{"formula": "InGeTe2", "sg": "R-3m", "case": "+1% uniaxial strain along [1-100]", "xc": "DFT-HSE06", "atomic volume [Å3/atom]": 28.2}
{"formula": "monoclinic Cd2Sn2P3Sb", "sg": "C2", "xc": "PET-OMat-S (machine-learned potential)", "atomic volume [Å3/atom]": 28.5}
{"formula": "Cs2NaAlH6", "sg": "Fm-3m", "xc": "DFT-PBEsol", "atomic volume [Å3/atom]": 15.2}
{"formula": "cubic osmium dioxide", "sg": "Pa-3", "experiment": "OsO2 (P42/mnm): volume = 10.75 Å³/atom (diffraction)", "xc": "SCAN", "atomic volume [Å3/atom]": 9.7}
{"formula": "Cs2ZrBr5I", "sg": "I4mm", "xc": "DFT-HSE06", "atomic volume [Å3/atom]": 40.3}
{"formula": "tetragonal SrCaLa2Au", "sg": "P4/mmm", "xc": "SG4", "atomic volume [Å3/atom]": 39.9}
{"formula": "SrAgCuSi2", "sg": "F222", "xc": "DFT-PBEsol", "atomic volume [Å3/atom]": 18.2}
{"formula": "rhombohedral RbCa2O6I", "sg": "R-3", "xc": "DFT-PBEsol", "atomic volume [Å3/atom]": 15.6}